DFT results

We ran PBE on ordered Co₂Ge₀.₅Si₀.₅ (space group P6̄m2) and found that its mean density of states in a window of roughly ±0.2 eV centred on E_F is 1.007 states/eV per atom.
When ordered Ba₀.₅Sr₀.₅ZrO₃ (space group Fm3̄m) (pressure: 16 GPa) is calculated with TPSS, the V/N is 13.5 A^3/atom.
We ran PBEsol on ZnSiO₃ (space group Imm2) ((010) in-plane biaxial strain of -1%) and found that its longest O bond length in the first coordination shell is 2.031 Å and its ε_⊥ (normal to the (010) plane) is 0.660 %.
Experiment gives SiO2 (amorphous) an electron mass of 0.5 m_e (film, tunnelling effective mass, thermally grown thin oxide, Fowler-Nordheim tunnelling). When SiO2 (space group P6222) (+1% uniaxial strain along [1-100]) is calculated with AM05, the m_e* is 0.53 m_e.
We ran LDA on cubic perovskite KSnI₃ (space group Pm3̄m) (pressure: 6 GPa) and found that its V/N is 36.8 A^3/atom.
We ran EAM (force field) on Ti₂PdCu (space group Pmm2) and found that its B_0 is 121 GPa.
When Al₂MnAg (space group P4/mmm) (in the Al₂MnCu lattice) is calculated with PBE, the net magnetization is 0.34 μB/atom.
When ordered Al₀.₅In₀.₅GaO₃ (space group R3) is calculated with PBEsol, the m_e* is 0.23 m_e.
We ran WC on NbMo2CN2 (space group P-6m2) (+1% biaxial strain in the (11-20) plane) and found that its mean density of states in a window of roughly ±0.2 eV centred on E_F is 0.302 states/eV per atom.
When Ge3Si5 (space group Pmm2) (+1.5% biaxial strain in the (001) plane) is calculated with GFN1-xTB (tight binding), the V/N is 23.2 A^3/atom.
We ran PBE on zinc-blende AlP (space group F-43m) and found that its V/N is 20.9 A^3/atom.
We ran SCAN on HfVN₂ (space group P6̄m2) (remark: doubtful) and found that its average Fermi velocity is 3.517 10⁵ m/s.
As measured, unstrained BN (F-43m) has a volume of 5.91 Å³/atom (diffraction). When zinc blende BN (uniaxial [110] strain of -2.4%) is calculated with non-SCC DFTB (tight binding), the V/N is 6.2 A^3/atom.
When Mg₄ZrSnO₈ (space group F4̄3m) is calculated with rigid-ion Morse (force field), the V/N is 11.9 A^3/atom.
We ran GFN1-xTB (tight binding) on Ga2AlP3 (space group I-4m2) (+1.5% biaxial strain in the (001) plane) and found that its lowest q = 0 optical phonon frequency ν_opt (minus sign if imaginary) is 88.11 1/cm.
We ran GFN1-xTB (tight binding) on ordered Sn₀.₁₂₅Ge₀.₁₂₅Si₀.₇₅ (space group Amm2) (+1.6% [010] uniaxial strain, lateral dimensions fixed) and found that its total energy per atom referenced to zero strain is 2.483 meV/atom and its σ_uniaxial (tensile > 0) is 2.107 GPa.
When unstrained CsPbBr3 (Pnma) is measured, the hole mass is 0.24 m_e (single crystal, angle-resolved photoelectron spectroscopy). We ran PBEsol on cubic CsPbBr3 (space group Pm-3m) (+1.5% shear strain between [110] and [001]) and found that its hole eff. mass (directional harmonic avg.) is 0.137 m_e, its total energy per atom referenced to zero strain is 0.109 meV/atom and its shearing stress is 0.059 GPa.
We ran PET-OMAD-S (machine-learned potential) on Ga₄N₃P (space group P4̄3m) (in the Al₄N₃P lattice) and found that its lowest q = 0 optical phonon frequency ν_opt (minus sign if imaginary) is 148.7 1/cm.
When L12 Ni₃Al (pressure: 16 GPa) is calculated with PBEsol, the V/N is 10.2 A^3/atom.
We ran PBE on CoNi₃Si₈ (space group Pm3̄m) ((111) in-plane biaxial strain of -0.5%) (remark: doubtful) and found that its mean density of states in a window of roughly ±0.4 eV centred on E_F is 0.184 states/eV per atom.
When TiGeO4 (space group P-421m) (on the lattice of SnGeO4) is calculated with HSE06, the calculated band gap is 2.93 eV.
When ordered Ge₁.₅Si₁.₅N₄ (space group R3) ((0001) in-plane biaxial strain of -1.6%) is calculated with PET-MAD-S 1.6 (machine-learned potential), the V/N is 10.1 A^3/atom.
When TiW₂Ta₂ (space group Cm) is calculated with PBE, the V/N is 17.0 A^3/atom.
When LiBr (Fm-3m) is measured, a = 5.49 Å (298 K) and the density is 3.47 g/cm³ (given as specific gravity). We ran PBEsol on NaCl-type LiBr and found that its unit-cell parameter a is 5.411 Å, its calculated density is 3.641 g cm⁻³ and its average nearest-neighbour interatomic distance is 2.705 Å.